DFT results

According to optB88-vdW, Ag2MgI4 [Cmmm] (remark: doubtful: it includes the strain energy of another functional's geometry) has an E<sub>form</sub> of -0.86 eV atom⁻¹.

At the PBEsol level, HfMn<sub>2</sub>TeO<sub>8</sub> [No. 65] shows an E<sub>form</sub> of -1.96 eV atom⁻¹.

According to SCAN, YIn<sub>3</sub>Sc<sub>2</sub>P<sub>6</sub> [No. 156] (remark: doubtful: it includes the strain energy of another functional's geometry) has an E<sub>form</sub> of -0.81 eV atom⁻¹.

At the PBEsol level, Zn<sub>2</sub>Co<sub>2</sub>Ce<sub>3</sub> [No. 12] (at 9 GPa) shows an atomic volume of 17.1 A^3/atom.

According to r2SCAN, Nb<sub>2</sub>LiKS<sub>6</sub> [No. 146] (+3% biaxial strain in the (10-10) plane) has an electron effective mass m* of 1.23 m0.

According to r2SCAN+D3(BJ), Ti<sub>2</sub>TaS<sub>2</sub>Se<sub>4</sub> [No. 156] has an atomic volume of 21.8 A^3/atom.

Experiment gives Ni0.5Pt0.5 (alloy, Fm-3m) a saturation moment per atom of 0.22 μB (average moment per atom). According to PBEsol, CuAu-type NiPt has a magnetic moment of 0.50 μB per atom.

At the PBEsol level, MnTaNb [P3m1] shows an atomic volume of 15.2 A^3/atom.

At the PBEsol level, HfSi3C4 [Amm2] shows a B<sub>0</sub> of 192 GPa.

At the PBEsol level, LiBaSeF [No. 129] shows a hole effective mass (harmonic mean over directions) of 0.823 m0, a G<sub>H</sub> of 26.45 GPa, an aggregate Young's modulus Y (VRH) of 66.29 GPa, a second-order elastic constant C<sub>11</sub> of 91.10 GPa and a second-order elastic constant C<sub>12</sub> of 19.84 GPa.

According to PET-OMat-S (machine-learned potential), PtFe<sub>3</sub>Si<sub>4</sub> [No. 146] (remark: without LO-TO splitting) has an ω<sub>max</sub>(Γ) of 435 cm-1.

According to rVV10, rhombohedral boron nitride (at 6 GPa) (remark: doubtful) has a hole effective mass (harmonic mean over directions) of 0.905 m0.

At the PBEsol level, SnAuSc [No. 194] shows a lowest Γ-point phonon frequency excluding acoustic modes (imaginary reported as negative) of -37.42 cm-1.

At the SOGGA11 level, TiNb2Si3Ge3 [C2] shows a DOS near E<sub>F</sub> (about ±0.2 eV) of 0.288 states/eV per atom.

According to rVV10, InSb<sub>3</sub>STe<sub>5</sub> [No. 8] has a G<sub>H</sub> of 14.86 GPa, an aggregate Young's modulus Y (VRH) of 38.45 GPa and a ν<sub>H</sub> of 0.294.

According to r2SCAN, CsAsCl<sub>6</sub> [No. 216] has a G<sub>H</sub> of 2.42 GPa, an aggregate Young's modulus Y (VRH) of 6.44 GPa, a second-order elastic constant C<sub>11</sub> of 8.04 GPa, a second-order elastic constant C<sub>12</sub> of 5.35 GPa and a second-order elastic constant C<sub>44</sub> of 3.60 GPa.

According to HSE06, MoSnSSe<sub>3</sub> [No. 6] (remark: doubtful: it includes the strain energy of another functional's geometry) has an E<sub>form</sub> of -0.33 eV atom⁻¹.

According to optB88-vdW, Y2Co6Al3B [P-6m2] (-3% uniaxial strain along [0001]) has a DOS near E<sub>F</sub> (about ±0.4 eV) of 0.917 states/eV per atom and a largest on-site spin moment of 0.000 μB.

At the PET-OMat-S (machine-learned potential) level, Al<sub>4</sub>CuCo<sub>2</sub> [No. 12] shows an E<sub>form</sub> of -0.17 eV atom⁻¹.

According to M06-SX, InCrTe<sub>4</sub> [No. 10] (-4.5% uniaxial strain along [010], other dimensions held) has a magnetic moment of 0.00 μB per atom.

According to LDA, AuSn [No. 221] has a B<sub>0</sub> of 112 GPa.

According to PBEsol, TiAg<sub>2</sub>K<sub>2</sub>S<sub>4</sub> [No. 1] (remark: doubtful: the gap is so narrow that the bands may be inverted) has a hole effective mass (harmonic mean over directions) of 1.173 m0.

According to SevenNet-l3i5 (machine-learned potential), Bi<sub>2</sub>MgO<sub>4</sub> [No. 12] (at 1.5 GPa) has an atomic volume of 14.3 A^3/atom.

According to GFN1-xTB (tight binding), SnTi<sub>2</sub>ZrS<sub>8</sub> [No. 12] (+3% shear strain between [010] and [001]) has a DOS near E<sub>F</sub> (about ±0.4 eV) of 0.501 states/eV per atom, a ΔE vs. the undeformed cell of 0.823 meV/atom and a shear component of the stress tensor of 0.427 GPa.